Simulation summary

At the rev-vdW-DF2 level, TaO$_2$I (No. 63) shows a theoretical minimum vertical band gap of 0.928 eV.
At the DFT-HSE06 level, the Na$_{\mathrm{Ca}}$ defect (next to 5 Ca, 8 Mg and 1 Sc) in Ca$_3$Mg$_4$Sc (No. 123) (1 of 12 replaced) (remark: doubtful: it includes the strain energy of another functional's geometry) shows an energy of substitution of 0.53 eV.
According to DFT-HSE06, the (001) surface of alpha-cristobalite BeF2 (P41212) (9.9 Å film) has a theoretical E$_g$ of 8.96 eV.
According to r2SCAN+rVV10, the Bi$_{\mathrm{Nb}}$ defect (site 1 of 2) in triclinic niobium trisulfide (1 of 8 replaced) has an energy of substitution of 3.57 eV.
At the DFT-HSE06 level, the Cd$_{\mathrm{Ag}}$ defect in Mg$_2$AgO$_6$I (No. 146) (1 of 4 replaced) shows a theoretical HOMO-LUMO energy gap ΔE$_{HL}$ of 0.000 eV.
At the DFT (LDA) level, the (110) surface plane of RhSn$_4$ (No. 68) (8.3 Å thick) shows a work function Φ of 4.48 eV.
At the LDA (VWN) level, V$_4$Mn$_3$Mo (No. 229) shows a N(E) within ~0.4 eV of E$_F$ of 0.689 states/eV per atom, a spin polarisation near the Fermi level of -5.19 % and a maximum local spin moment of 0.322 Bohr magnetons.
At the TM level, a slab cut parallel to the (100) plane of CrRh$_8$ (approximately 8 Å thick, {110} in cubic notation, with gold replacing the outermost rhodium) (remark: doubtful) shows a work function Φ of 5.02 eV.
According to HISS, D03 Fe3Ga (Fm-3m) has a maximum local spin moment of 3.279 Bohr magnetons. In experiments on it, the ordered moment is 2.5 μB (for Fe).
At the optB88-vdW level, Y$_4$Zn$_3$Al (No. 47) shows a N(E) within ~0.4 eV of E$_F$ of 0.824 states/eV per atom.
At the B1WC level, Cs$_2$K$_2$Na$_4$TeSe$_3$ (No. 6) shows a theoretical E$_g$ of 2.70 eV.
At the DFT-HSE06 level, a neutral Mo vacancy (next to 5 S and 1 Te) in a sheet of Mo4S5Se2Te (36-atom cell) (remark: doubtful: the run may have ended in a false, metastable or unconverged electronic or spin state) shows an ionisation energy of 5.39 eV.